DFT results

InRh$_{2}$Ca (Fm$\bar{3}$m); r2SCAN; magnetic moment per atom 0.0 Bohr magnetons per atom
GaInLi$_{2}$Te$_{4}$ (I$\bar{4}$2m); HSEsol; magnetic moment per atom 0.0 Bohr magnetons per atom
AcNiLaO$_{4}$ (I4mm); r2SCAN+U; magnetic moment per atom 0.0 Bohr magnetons per atom
SD-Li$_{2}$PO$_{2}$N; HSE06; magnetic moment per atom 0.0 Bohr magnetons per atom
Tm$_{5}$Si$_{3}$C (P6$_{3}$/mcm); r2SCAN (remark: 4f moments left out); magnetic moment per atom 0.0 Bohr magnetons per atom
Pd$_{6}$CoMo (P6$_{3}$/mmc); r2SCAN; magnetic moment per atom 0.0 Bohr magnetons per atom
ScRhTe (F-43m); r2SCAN; magnetic moment per atom 0.0 Bohr magnetons per atom
Mn$_{2}$LiGe (F$\bar{4}$3m); r2SCAN; magnetic moment per atom 0.2 Bohr magnetons per atom
Bi2WO6 (C2/m); r2SCAN; magnetic moment per atom 0.0 Bohr magnetons per atom
V$_{2}$AgKO$_{6}$ (C2); r2SCAN+U; magnetic moment per atom 0.0 Bohr magnetons per atom
NiNa$_{3}$O$_{3}$ (Cmc2$_{1}$); r2SCAN; magnetic moment per atom 0.0 Bohr magnetons per atom
C$_{3}$H$_{2}$N$_{2}$S (P1); r2SCAN+D4; magnetic moment per atom 0.0 Bohr magnetons per atom
Au$_{5}$Eu (P6/mmm); PBE; magnetic moment per atom 1.2 Bohr magnetons per atom [experimental value: saturation moment per atom = 1.167 μB (single crystal, 2 K, saturation magnetisation)]
TlAuS2 (P21/c); r2SCAN+rVV10; magnetic moment per atom 0.0 Bohr magnetons per atom
FeCsSbI$_{7}$ (R3m); PBE; magnetic moment per atom 0.0 Bohr magnetons per atom
Au$_{2}$AgKSe$_{2}$ (C2/c); HSE06; magnetic moment per atom 0.0 Bohr magnetons per atom
FeNiBe2 (P4/mmm); r2SCAN; magnetic moment per atom 0.5 Bohr magnetons per atom
Fe$_{2}$Mn$_{2}$GeP (P$\bar{6}$); r2SCAN; magnetic moment per atom 1.6 Bohr magnetons per atom
MnNa$_{2}$O$_{3}$ (Fddd); r2SCAN+U; magnetic moment per atom 0.0 Bohr magnetons per atom
Al$_{2}$Rh$_{2}$Np (I4/mmm); PBE; magnetic moment per atom 0.0 Bohr magnetons per atom
AgLi$_{2}$AsSe$_{4}$ (I$\bar{4}$2m); PBEsol; magnetic moment per atom 0.0 Bohr magnetons per atom
Lu$_{2}$O$_{3}$ (Pbcn); PBE; magnetic moment per atom 0.0 Bohr magnetons per atom
SnMgLi$_{2}$S$_{4}$ (P2/m); r2SCAN; magnetic moment per atom 0.0 Bohr magnetons per atom
Th2Ni3S2 (Cmcm); r2SCAN; magnetic moment per atom 0.0 Bohr magnetons per atom
LuSmO$_{3}$ (P2$_{1}$/m); PBE (remark: 4f moments left out); magnetic moment per atom 0.0 Bohr magnetons per atom
ReRaO3 (Pm-3m); r2SCAN; magnetic moment per atom 0.0 Bohr magnetons per atom
La4C2IBr4 (Immm); r2SCAN+rVV10; magnetic moment per atom 0.0 Bohr magnetons per atom
CoO$_{2}$H (Pa$\bar{3}$); r2SCAN+rVV10; magnetic moment per atom 0.0 Bohr magnetons per atom
AgPdF6 (P-1); r2SCAN; magnetic moment per atom 0.1 Bohr magnetons per atom
Au$_{3}$CuNaK (R3m); r2SCAN; magnetic moment per atom 0.0 Bohr magnetons per atom
Lu$_{6}$Sr$_{2}$O$_{11}$ (C2/m); HSE06; magnetic moment per atom 0.0 Bohr magnetons per atom
U3PN4 (R-3m); r2SCAN; magnetic moment per atom 0.4 Bohr magnetons per atom